Calculated properties

Task: estimate the PBE0 result for Eu2W3O12 [C2/c, No. 15].
Answer: cell volume per atom 14 Å^3/atom
As measured, it has a volume of 13.89 Å³/atom (diffraction).

Q: What does r2SCANh give for alpha-VIr [Cmmm, No. 65]?
A: The cell volume per atom is 14 Å^3/atom.
When it is measured, the volume is 13.67 Å³/atom (diffraction).

Task: estimate the optB86b-vdW result for rhombohedral perovskite CsGeBr3.
Answer: cell volume per atom 35 Å^3/atom

Q: What does PET-OMATPES (a learned potential that was trained on r2SCAN), at its own relaxed structure and not DFT's give for ScAu2 [I4/mmm]?
A: The cell volume per atom is 18 Å^3/atom.

Task: estimate the r2SCAN+D4 result for Sr2Si5N8 [Pmn21, No. 31].
Answer: cell volume per atom 12 Å^3/atom

Task: estimate the vdW-DF-cx result for chalcopyrite AgGaS2 [I-42d, No. 122].
Answer: cell volume per atom 21 Å^3/atom
When it is measured, the volume is 21.30 Å³/atom (diffraction).

Task: estimate the MS2 result for fcc Ca [Fm-3m, No. 225].
Answer: cell volume per atom 42 Å^3/atom
In experiments on Ca (Fm-3m), the volume is 43.93 Å³/atom (298 K, diffraction).

Q: What does r2SCAN+D3 give for Mn2Mo3O8 [P63mc] (remark: D3 may have made this false)?
A: The cell volume per atom is 11 Å^3/atom.
When it is measured, the volume is 11.48 Å³/atom (293 K, diffraction).

Task: estimate the BEEF-vdW result for RbAg2SbS4 [P3221, No. 154] (remark: it relaxed far from the starting structure).
Answer: cell volume per atom 29 Å^3/atom
In the lab, RbAg2SbS4 (P3221) shows a volume of 26.49 Å³/atom (diffraction).

Task: estimate the MS2 result for B2 ZrCo.
Answer: cell volume per atom 16 Å^3/atom
In experiments on it, the volume is 16.09 Å³/atom (diffraction).

Task: estimate the revPBE result for cubic CoSe2 [Pa-3].
Answer: cell volume per atom 17 Å^3/atom
When it is measured, the volume is 16.76 Å³/atom (diffraction).

Q: What does B3LYP give for X2-Y2SiO5?
A: The cell volume per atom is 14 Å^3/atom.
Measurements on it find a volume of 13.83 Å³/atom (diffraction).

Task: estimate the PBE result for KF [Fm-3m, No. 225].
Answer: cell volume per atom 20 Å^3/atom
In experiments on it, the volume is 19.11 Å³/atom (diffraction).

Task: estimate the optB88-vdW result for MnPd [Pm-3m].
Answer: cell volume per atom 15 Å^3/atom
In experiments on it, the volume is 15.63 Å³/atom (diffraction).

Q: What does revTPSS give for CuSO4·5H2O [P-1]?
A: The cell volume per atom is 9 Å^3/atom.
When CuSO4·5H2O (P-1) is measured, the volume is 8.72 Å³/atom (diffraction).

Q: What does r2SCAN+D3 give for tetragonal WB?
A: The cell volume per atom is 10 Å^3/atom.
In experiments on it, the volume is 10.27 Å³/atom (diffraction).

Q: What does r2SCAN+D3 give for Na2In2GeS6 [Cc, No. 9]?
A: The cell volume per atom is 25 Å^3/atom.
Experimentally, it has a volume of 25.07 Å³/atom (293 K, diffraction).

Q: What does LAK give for D022 NbAl3?
A: The cell volume per atom is 16 Å^3/atom.

Task: estimate the revPBE result for AlOCl [Pmmn, No. 59] (remark: it relaxed far from the starting structure).
Answer: cell volume per atom 20 Å^3/atom
Measurements on it find a volume of 16.71 Å³/atom (diffraction).

Task: estimate the PBE0 result for CeRu2Si2 [I4/mmm, No. 139].
Answer: cell volume per atom 17 Å^3/atom
Measurements on CeRu2Si2 (I4/mmm) find a volume of 17.15 Å³/atom (diffraction).

Task: estimate the r2SCANh result for B2 TmZn.
Answer: cell volume per atom 21 Å^3/atom
Measurements on TmZn (Pm-3m) find a volume of 21.70 Å³/atom (diffraction).

Q: What does PBE0 give for α-Mg3Bi2 [P-3m1, No. 164]?
A: The cell volume per atom is 28 Å^3/atom.

Task: estimate the revTPSS result for C15 ZrCr2.
Answer: cell volume per atom 15 Å^3/atom
In experiments on it, the volume is 15.65 Å³/atom (diffraction).

Q: What does r2SCAN give for Ba2YInTe5 [Cmc21, No. 36]?
A: The cell volume per atom is 37 Å^3/atom.
Experimentally, it has a volume of 35.49 Å³/atom (153 K, diffraction).